Simulation summary

rev-vdW-DF2 run on tetragonal WOBr4 in I4, No. 79, -2.25% biaxial strain parallel to (001) finished: calculated band gap = 0.94 eV
HSE06 run on hexagonal Cd4Pd2GaAl in P-6m2, No. 187, (0001) in-plane biaxial strain of +2.4%, no out-of-plane cell relaxation finished: calculated band gap = 0.00 eV
HSE12 run on rhombohedral PbSb in R3m, No. 160 finished: calculated band gap = 0.00 eV; vs expt.: PbSb (phase not stated): band gap = 0 eV (a metal, no gap)
sX-LDA run on trigonal W2CoNi2Si4 in P3m1, No. 156 finished: calculated band gap = 0.00 eV
mBJ run on tetragonal BaZnO2 in P4/nmm, No. 129 finished: calculated band gap = 3.16 eV
HSE06 run on tetragonal AgCuIn2S4 in I-42m, No. 121, shear strain of +3.38% between the [001] and [110] directions finished: calculated band gap = 1.20 eV
HSE06@PBE run on hexagonal ordered Si0.5Sn0.5 in P6_3mc, No. 186 finished: calculated band gap = 0.69 eV
B1WC run on hexagonal Ba4Ta2O9 in P6_3/m, No. 176, uniaxial [1-100] strain of +2.4% finished: calculated band gap = 5.47 eV
PBEsol+SOC run on rhombohedral Ti2SSeTe2 in R3m, No. 160 finished: calculated band gap = 0.00 eV
TPSSh run on Ga2B2P3Sb in R3m, +3% biaxial strain in the (0001) plane finished: calculated band gap = 0.90 eV
MS1 run on monoclinic BaPb2O3 in C2/c, No. 15, 2 GPa finished: calculated band gap = 1.80 eV
SOGGA run on trigonal InGa5P2Sb4 in P3m1, No. 156, -1.5% biaxial strain parallel to (0001) finished: calculated band gap = 0.00 eV
HSE06 run on rhombohedral PdCu in R-3m, No. 166 finished: calculated band gap = 0.00 eV; vs expt.: PdCu (Pm-3m): band gap = 0 eV (metallic, no gap)
GW (G₀W₀@r²SCAN) run on Hf2Sn2S7Se in P3m1 finished: calculated band gap = 1.68 eV
HSE06 run on orthorhombic PbZrO3 in Pbam, No. 55, +2% biaxial strain parallel to (001) finished: calculated band gap = 3.87 eV
r²SCAN+D3(BJ) run on hexagonal MoSe2 in P-6m2, No. 187 finished: calculated band gap = 1.32 eV; vs expt.: MoSe2 (P-6m2): optical gap = 1.63 eV (film, 1 layer, 8 K, photoluminescence)
HISS run on tetragonal CrCo2Ir2ZnGa2 in P4mm, No. 99 finished: calculated band gap = 0.00 eV
HSE06 run on hexagonal LaPdP in P6_3/mmc, No. 194 finished: calculated band gap = 0.00 eV
HSE06 run on ZrCoSi in Pnma, +3% biaxial strain in the (100) plane finished: calculated band gap = 0.00 eV
PBEsol run on Ba3In2Bi4 in C2/m, +1.5% uniaxial strain along [001] finished: calculated band gap = 0.00 eV
HSE03 run on monoclinic C4H9AsO4S in Pc, No. 7 finished: calculated band gap = 5.03 eV
r2SCAN run on CdGa7 in Fm-3m finished: calculated band gap = 0.00 eV
HSE06 run on trigonal Pb3Zn3Se4Te2 in P3m1, No. 156 finished: calculated band gap = 0.83 eV
TASK run on trigonal Ba3Mg2Cu2As4 in P-3m1, No. 164 finished: calculated band gap = 0.81 eV